Computed values

MgCu2GeTe3Se in Cm | r²SCAN | mean bond length at the Se site for 4-fold coordination: 2.473 angstrom | mean bond length at the Te site for 4-fold coordination: 2.644 angstrom
In2GaTe3 in P-3m1 | r²SCAN (remark: doubtful) | intraband plasma frequency ω_p (E ∥ c): 5.134 eV
Ag2RbPS4 in I-42m | DD-RSH-CAM | calculated VBM–CBM gap: 2.9 eV
silicon phosphide (SiP) in R-3m, under 1.5 GPa | evGW@r2SCAN | calculated minimum direct band gap: 2.804 eV [measured: SiP (Cmc21) at ambient pressure: band gap 1.71 eV]
Ba2Cd2Au4LiZn in C222 | HISS | atomic volume: 25 Å³/atom
PtAsO2F6 in Cmmm | r2SCAN+D3(BJ) (remark: doubtful: two programs disagree under rVV10) | average distance from each atom to its closest neighbor: 1.809 angstrom | mean bond length between the As site and its 2 nearest neighbours: 1.589 angstrom
Ga3SbTe2 in P-3m1 | rMS-RPBEl | atomic volume: 25 Å³/atom
AuInS2 in R-3m | GGA-PBEsol (remark: without LO-TO splitting) | top zone-centre optical mode: 420 cm-1
Ca3Ga3Ge2SbO14 in P321 | r²SCAN | atomic volume: 13 Å³/atom
kesterite BeCu2SnS4 | GW (G0W0 from r2SCAN) | calculated VBM–CBM gap: 1.4 eV
Zr3SeS2H3Cl3 in Cm | HSE06+D3(BJ) | calculated VBM–CBM gap: 2.9 eV
cubic double perovskite strontium aluminum tantalate, under 2 GPa | r²SCAN | atomic volume: 12 Å³/atom
ordered Cd0.75Hg0.25Se0.625Te0.375 in P3m1 | GGA-PBEsol | atomic volume: 30 Å³/atom
CaAg2Ge2 in I4/mmm | HSE06 (remark: doubtful: it includes the strain energy of another functional's geometry) | formation energy: -0.3 eV atom⁻¹
Hf5W in P4/mmm | GGA-PBEsol | resistivity–mean free path product in the basal plane: 5.949 10⁻¹⁶ Ω m² | bulk resistivity × MFP, c direction: 18.57 10⁻¹⁶ Ω m² | isotropic Poisson ratio (VRH): 0.330 | longitudinal wave velocity of the polycrystalline aggregate: 3.551 km/s | transverse acoustic velocity v_T in polycrystalline form: 1.790 km/s | Debye characteristic temperature from elastic data: 218.6 K
Ta4Nb2MoW5 in I4mm | LDA | density of electronic states g(E) within roughly 0.4 eV on either side of the Fermi level: 0.732 states/eV per atom
Y2Ga3N5 in Imm2 | HSE06 | calculated VBM–CBM gap: 2.0 eV
NaLi2BN2 in I4/mmm | GGA-PBEsol | static relative permittivity: 14
Na2AuPO4 in I-42m | GGA-PBEsol (remark: doubtful) | ⟨ε_∞⟩: 3.801 | n_∞ (orientational average): 1.950
L12 Fe3Ga in Pm-3m, +2% biaxial strain in the (001) plane | PET-OMat-S (machine-learned potential) | strain-induced change in total energy: 2.596 meV per atom | mean biaxial stress (tension positive): 1.543 GPa
PdAg in Pm-3m | r²SCAN | atomic volume: 16 Å³/atom
BaMnNiAs2 in F222 | GGA-PBEsol | net spin moment: 0.6 μB/atom
Zn2STe in P3m1 | HSE06 | calculated VBM–CBM gap: 1.2 eV [measured: ZnS0.5Te0.5 (alloy): band gap 2.36 eV]
SrMgAgBi in F-43m | vdW-DF3-opt1 | atomic volume: 26 Å³/atom